Simulation summary

| compound | symmetry | case | experiment | functional | remark | result |
|---|---|---|---|---|---|---|
| InGa2Al2As5 | Cm | - | - | r2SCAN0 | - | calculated smallest direct gap 2.441 eV |
| Mg3ZnO4 | R-3m | -0.5% uniaxial strain along [0001] | - | PBEsol+U | - | calculated smallest direct gap 3.839 eV |
| CaMg<sub>2</sub>H<sub>6</sub> | P4/mmm | - | - | DD-RSH-CAM | - | calculated smallest direct gap 4.608 eV |
| Cd2Al2Se5 | P-3m1 | - | - | HSE12s | - | calculated smallest direct gap 1.433 eV |
| CaI2 | P42/mnm | - | - | HSE06@PBE | - | calculated smallest direct gap 4.586 eV |
| GaBP<sub>2</sub> | R3m | - | - | HSE06+D3(BJ) | - | calculated smallest direct gap 2.128 eV |
| Mg2CdP2 | P3m1 | - | - | MN15 | - | calculated smallest direct gap 3.139 eV |
| AgCd<sub>2</sub>InS<sub>4</sub> | I-42m | lattice parameters set to AgZn<sub>2</sub>InS<sub>4</sub> values | - | r2SCAN+D3(BJ) | - | calculated smallest direct gap 1.418 eV |
| Cd<sub>2</sub>ThS<sub>4</sub> | Cmmm | lattice parameters set to Ca<sub>2</sub>ThS<sub>4</sub> values | - | HSE06 hybrid DFT | - | calculated smallest direct gap 1.157 eV |
| ordered Mg<sub>0.5</sub>Cd<sub>0.5</sub>Se | R3m | [0001] axis strained uniaxially by -3.6% | - | HSE06 hybrid DFT | - | calculated smallest direct gap 2.296 eV; energy relative to the unstrained cell 7.313 meV/atom; uniaxial stress, positive in tension -2.158 GPa |
| CsBaF<sub>3</sub> | R3c | - | - | TASK | - | calculated smallest direct gap 9.270 eV |
| AlB<sub>3</sub>N<sub>4</sub> | Pm | [001] axis strained uniaxially by -0.5% | - | TASK | - | calculated smallest direct gap 5.007 eV |
| BaSn<sub>2</sub>O<sub>3</sub> | C2/c | sheared by +2.25% between the [001] and [010] axes | - | r2SCAN+D3(BJ)-ATM | - | calculated smallest direct gap 1.818 eV |
| ordered Sn<sub>0.125</sub>Si<sub>0.875</sub> | I-42m | - | - | HSE06 hybrid DFT | - | calculated smallest direct gap 1.188 eV |
| KLiMgTe<sub>2</sub> | I-4m2 | - | - | r2SCAN meta-GGA | - | calculated smallest direct gap 3.023 eV |
| F | R-3m | at 2 GPa | - | LC-ωPBE | doubtful: the result may owe much to the strain of another method's geometry | calculated smallest direct gap 11.77 eV |
| MgO | - | [001] axis strained uniaxially by +2% | unstrained MgO (Fm-3m): band gap = 7.6 eV | CAM-B3LYP | - | calculated smallest direct gap 9.793 eV |
| SSb2SeTe | P2_1/m | ε_biax = +3% in the (010) plane, all other strains zero | - | HSE06+D3(BJ) | - | calculated smallest direct gap 0.658 eV; energy relative to the unstrained cell 8.962 meV/atom; mean in-plane stress, positive in tension 1.463 GPa |
| Li<sub>2</sub>UO<sub>4</sub> | I4/mmm | - | - | HSE06 hybrid DFT | - | calculated smallest direct gap 4.356 eV |
| ScCu<sub>2</sub>GaO<sub>4</sub> | P-3m1 | - | - | DD-RSH-CAM | - | calculated smallest direct gap 4.844 eV |
| In2Ga3P3As2 | R3m | +1% biaxial strain in the (11-20) plane | - | HSE03 | - | calculated smallest direct gap 0.593 eV; energy relative to the unstrained cell 2.239 meV/atom; mean in-plane stress, positive in tension 1.502 GPa |
| GaAl4N5 | Immm | -3% uniaxial strain along [010] | - | GGA-PBEsol | - | calculated smallest direct gap 3.153 eV |
| Ba<sub>4</sub>PI<sub>4</sub>Br | C2/m | - | - | HSE06 hybrid DFT | - | calculated smallest direct gap 2.397 eV |
| Ga<sub>2</sub>SeTe<sub>2</sub> | Imm2 | +1% (001) biaxial strain | unstrained Ga2SeTe2 (defect zincblende with ordered vacancy planes, F-43m): band gap = 1.22 eV (optical transmission and reflectance) | LC-ωPBE | - | calculated smallest direct gap 6.519 eV |